Calculated properties

An isolated sheet of NbWS4 (Pmma) (2 ML) was studied in rev-vdW-DF2, where its work function equals 6.12 eV.
A (11-20) slab of CoPd (thickness ~8 Å, Pt replacing the outermost Pd atoms) was studied in PBE, where its density of states N(E) averaged over approximately EF ± 0.2 eV equals 1.251 states/eV per atom, its spin polarization P close to the Fermi level equals -82.27 % and its maximum local spin moment equals 1.998 μ_B.
a (110)-oriented Li2ClBr surface (P4/mmm) (21.4 Å thick film) was studied in TPSS, where its conduction band minimum below the vacuum level equals 1.31 eV.
Within PET-OMat-S (machine-learned potential), Hf2VC3 (C2/m) is found to have a lowest zone-center optical phonon frequency (negative if imaginary) of 104.4 cm-1.
A neutral Be vacancy in wurtzite BeTe (48 atoms per supercell) was studied in AM05, where its calculated largest eigenvalue gap in the neighborhood of the Fermi level equals 2.014 eV and its calculated energy gap between occupied and unoccupied states equals 0.000 eV. When undoped BeTe (F-43m) is measured, the band gap is 2.8 eV.
Sn4AsP3 (Pm-3m) was studied in PET-OMAD-S (machine-learned potential), where its isotropic shear modulus μ (Hill approximation) equals 40.05 GPa, its E_VRH equals 102.2 GPa, its maximum phonon frequency at Γ (simulation cell) equals 219.4 cm-1, its excess enthalpy over a mechanical mixture of Fm-3m SnP and Fm-3m SnAs equals 9.670 meV/atom, its Hill-averaged Poisson ratio equals 0.277 and its aggregate compressional wave velocity VP equals 4.575 km/s.
Within PBEsol, a neutral Ti vacancy (site 1 of 2) in HfTi3O8 (Immm) (36 atoms per supercell) is found to have an average outward displacement of the defect's nearest neighbors of 0.180 Å and a greatest distance moved by any host atom of 0.298 Å.
a (001)-oriented Co3B surface (Pnma) (10.9 Å thick film) was studied in PET-OMat-S (machine-learned potential), where its E_surf equals 2.68 J/m^2.
Within PBEsol, a (010)-oriented orthorhombic NiGe surface (Pnma) (8.6 Å thick film) is found to have a work function of 4.75 eV.
Mg2CdZnO4 (P4mm) was studied in r2SCANh, where its calculated largest eigenvalue gap in the neighborhood of the Fermi level equals 1.722 eV and its calculated energy gap between occupied and unoccupied states equals 1.722 eV.
A neutral Pb vacancy (3-fold site) in CrPb2O5 (C2/m) (32 atoms per supercell) was studied in HSEsol, where its calculated largest eigenvalue gap in the neighborhood of the Fermi level equals 2.067 eV and its calculated energy gap between occupied and unoccupied states equals 2.067 eV. Measurements on CrPb2O5 (C2/m) find a band gap of 2.4 eV (film, spectral photoconductivity).
Within PBEsol, substitutional Hg on the Al site in La2FeAlO6 (R-3) (1/4 substitution) is found to have a lattice constant a of 5.514 Å, a lattice parameter c of 13.28 Å, a mean dopant–neighbour distance over the 6 closest atoms of 2.211 Å and a volume change per atom of 2.247 %.